| crystal | symmetry | case | functional | remark | result | lab value |
|---|---|---|---|---|---|---|
| Ga2Co6Mn3Sb | P-3m1 | - | PET-OMat-S (machine-learned potential) | - | lowest Γ-point phonon frequency excluding acoustic modes (imaginary reported as negative) 93.56 cm⁻¹ | - |
| Hf2S2SeTe | P3m1 | - | DFT-r2SCAN | - | computed energy band gap 0.00 eV | - |
| Ga2InAs3 | I-4m2 | +1.6% equibiaxial strain in (001), other strain components zero | LAK | - | computed energy band gap 0.77 eV | - |
| InSc4YN6 | C2 | - | DFT-PBEsol | doubtful: it includes the strain energy of another functional's geometry | heat of formation -1.63 eV atom⁻¹ | - |
| AlInPAs | R3m | +1.6% biaxial strain in the (11-20) plane, other dimensions held | GFN1-xTB (tight binding) | - | E_strain 5.047 meV atom⁻¹; ⟨σ_∥⟩ (tension positive) 2.100 GPa | - |
| α-cristobalite SiO2 | P41212 | +2% strain along [110], no Poisson relaxation | Vashishta (force field) | - | E_strain 0.961 meV atom⁻¹; axial stress under uniaxial loading (tensile positive) 1.127 GPa | - |
| CuNiCo | P3m1 | -3% uniaxial deformation along [1-100] | PET-OMat-S (machine-learned potential) | - | mean atomic volume 11.0 A^3/atom | - |
| 4H-Ag | - | relaxed from P63/mmc | EAM (force field) | - | polycrystalline shear modulus in the Voigt-Reuss-Hill approximation 29.77 GPa; Hill-averaged Young's modulus 81.53 GPa; total energy with respect to the face-centered cubic phase 0.74 meV atom⁻¹; Hill-averaged Poisson ratio 0.369; polycrystalline longitudinal sound velocity 3.711 km/s; polycrystalline transverse sound velocity 1.689 km/s | Ag (Fm-3m): shear modulus 27 GPa (approximate), Poisson's ratio 0.366 (300 K), transverse speed of sound 1660 m/s, or 1.66 km/s; Ag (fcc, Fm-3m): Young's modulus 80 GPa (293 K), longitudinal speed of sound 3640 m/s (293 K) |
| NiGa2Se4 | I-42m | - | PET-OMat-S (machine-learned potential) | - | elastic stiffness c44 15.17 GPa; Hill-averaged Poisson ratio 0.297; polycrystalline longitudinal sound velocity 3.185 km/s; polycrystalline transverse sound velocity 1.712 km/s; θ_D from elastic constants 196.8 K | - |
| WRe | Cmmm | -2% biaxial strain in the (100) plane | EAM (force field) | - | E_strain 18.12 meV atom⁻¹; ⟨σ_∥⟩ (tension positive) -9.714 GPa | - |
| NiCoRuNb | Pmmm | - | DFT-PBEsol | - | lattice parameter a 3.656 Å; lattice parameter b 3.711 Å; cell length c 3.719 Å; mass density 10.25 g/cc; mean NN distance 2.605 Å | - |
| ZnK6S4 | P63mc | -1.5% uniaxial deformation along [11-20] | DFT-PBE | - | average electron effective mass 0.35 m0 | - |
| ordered Mg0.75Hg0.25F2 | C2/m | - | WC | - | heat of formation -3.10 eV atom⁻¹ | - |
| half-Heusler SnPtTi | F-43m | - | DFT-PBE | - | mean atomic volume 20.1 A^3/atom | volume 19.48 Å³/atom (diffraction) |
| Ba2ZrSnO6 | P4/mmm | - | SevenNet-l3i5 (machine-learned potential) | - | polycrystalline shear modulus in the Voigt-Reuss-Hill approximation 89.26 GPa; Hill-averaged Young's modulus 222.3 GPa; elastic stiffness c11 274.2 GPa; elastic stiffness c12 77.69 GPa; elastic stiffness c13 81.65 GPa; elastic stiffness c33 278.9 GPa | - |
| Hf2PbSrO6 | Pmm2 | - | DFT-PBE | doubtful | mean atomic volume 14.6 A^3/atom | - |
| MnCsI3 | P63/mmc | -3.6% equibiaxial strain in (0001), other strain components zero | DFT-PBE | - | maximum local spin moment 4.205 Bohr magnetons; E_strain 10.47 meV atom⁻¹; ⟨σ_∥⟩ (tension positive) -1.181 GPa | unstrained MnCsI3 (P63/mmc): ordered moment 3.7 μB (for Mn, at a low temperature, by neutron scattering) |
| AlGaIn2N4 | Pc | (001) plane strained biaxially by +0.8% | DFT-PBE | - | E_strain 1.750 meV atom⁻¹; ⟨σ_∥⟩ (tension positive) 2.580 GPa | - |
| trigonal Te | P3121 | +1% uniaxial strain along [1-100] | PBE+D3 | - | mean atomic volume 33.8 A^3/atom | unstrained Te (P3221): volume 33.77 Å³/atom (diffraction) |
| Sc2CO5 | Imm2 | - | SevenNet-l3i5+D3(BJ) (machine-learned potential) | - | mean atomic volume 11.6 A^3/atom | - |
| Pt2NbS6 | C2/m | - | PBE+D3(BJ) | - | mean atomic volume 18.8 A^3/atom | - |
| Co6NbW | P4/mmm | - | DFT (LDA) | - | electronic DOS in a window of about ±0.2 eV centered on the Fermi energy 0.982 states/eV per atom | - |
| Pd2BaPAs | P4mm | - | DFT-PBE | - | heat of formation -0.78 eV atom⁻¹ | - |
| TiLi4S3O | Cmc21 | - | SevenNet-l3i5 (machine-learned potential) | - | polycrystalline shear modulus in the Voigt-Reuss-Hill approximation 15.85 GPa; Hill-averaged Young's modulus 41.75 GPa; Hill-averaged Poisson ratio 0.317; polycrystalline longitudinal sound velocity 5.378 km/s; polycrystalline transverse sound velocity 2.783 km/s; θ_D from elastic constants 361.2 K | - |
| ordered Ge0.375Si0.625 | Amm2 | (001) plane strained biaxially by +1.5% | GW (G0W0@PBE) | - | computed energy band gap 0.72 eV | - |
| WO3 | P4/nmm | +2.25% uniaxial strain along [001] | DFT-PBEsol | doubtful | orientationally averaged effective hole mass (harmonic average) 1.615 m0; E_strain 3.367 meV atom⁻¹ | - |
| Zr2PbBaO6 | Pmm2 | +3% equibiaxial strain in (100), other strain components zero | DFT-PBE | - | computed minimum direct energy gap 3.470 eV | - |
| Pt3Bi2 | P-3m1 | - | DFT-PBE | - | mean atomic volume 22.9 A^3/atom | - |
| Nb2TiCN2 | I4mm | - | DFT (LDA) | - | electronic DOS in a window of about ±0.2 eV centered on the Fermi energy 0.413 states/eV per atom | - |
| Ta5Hf3C8 | R-3m | - | DFT-PBEsol | - | computed energy band gap 0.00 eV | - |
| Ag2AuCo | Pmm2 | - | DFT (LDA) | - | electronic DOS in a window of about ±0.2 eV centered on the Fermi energy 1.058 states/eV per atom; spin polarisation in the vicinity of the Fermi level -72.39 %; maximum local spin moment 1.786 Bohr magnetons | - |
| ordered GaTe0.25Se0.75 | P3m1 | - | HSE06@PBE | - | computed energy band gap 1.15 eV | - |